Compound; Symmetry; System; measured; Method; Remark; Result
In4Al2N3As3; Cm, #8; -; -; GGA-PBE; -; mean As-site bond distance (CN = 4) 2.541 Å
Sc2InGaAl2N6; C2; C2 order with 43% unlike pairs; -; GGA-PBEsol; -; energy per atom referenced to the C2-ordered phase with 71% unlike pairs -2.336 meV/atom
InGa2As3; P3m1, #156; -; -; HSE03; -; calculated smallest direct gap 0.493 eV
W2Mo2Se7Te; Cm; +0.75% biaxial strain in the (100) plane; -; r2SCAN+rVV10; -; cell volume per atom 21.6 Å^3/atom
ordered Mg0.75Cd0.25F2; Cmmm, #65; +4.5% uniaxial strain along [100], other dimensions held; -; PBE0@PBE; -; calculated bandgap 7.69 eV
Al4O5; Cmcm; on the lattice of Fe4O5; -; GGA-PBE; -; calculated bandgap 0.57 eV
ordered Hf0.75Zr0.25; Pmm2, #25; -2.4% biaxial strain in the (010) plane; -; GGA-PBEsol; -; lowest q = 0 optical phonon frequency ν_opt (minus sign if imaginary) 60.46 cm-1
PdAu2Cu; P3m1; at 8 GPa; -; LDA; -; density of states N(E) averaged over approximately E_F ± 0.2 eV 0.401 states/eV per atom
Sc2GaAl3N6; Cm; -; -; GGA-PBEsol; -; "shortest center-to-vertex distance in the Al coordination polyhedron 1.847 Å; distance from aluminum to the furthest atom in its first coordination sphere 1.983 Å"
beta-Sn3N4; P63/m; -; -; MACE-MPA-0 (machine-learned potential); without LO-TO splitting; highest optical phonon frequency at Γ 704 cm-1
WTi3Si4; Pmm2, #25; -; -; GGA-PBE; -; heat of formation -0.39 eV atom⁻¹
LaTiNO2; Pmma, #51; -; -; SevenNet-0 (machine-learned potential); -; cell volume per atom 12.5 Å^3/atom
Ag; Im-3m, #229; -; Ag (Fm-3m): volume = 17.06 Å³/atom (diffraction); GGA-PBEsol; -; cell volume per atom 16.8 Å^3/atom
GaAlO3; R3; -; -; GGA-PBE; -; "lattice parameter a 4.956 Å; lattice constant c 14.01 Å; ρ 4.839 g/cm³; mean NN distance 1.896 Å"
MgCu2-type HfMo2; -; -; -; GGA-PBE; without LO-TO splitting; highest optical phonon frequency at Γ 329 cm-1
HfTiO4; Cm; -; -; MACE-MPA-0 (machine-learned potential); -; cell volume per atom 13.1 Å^3/atom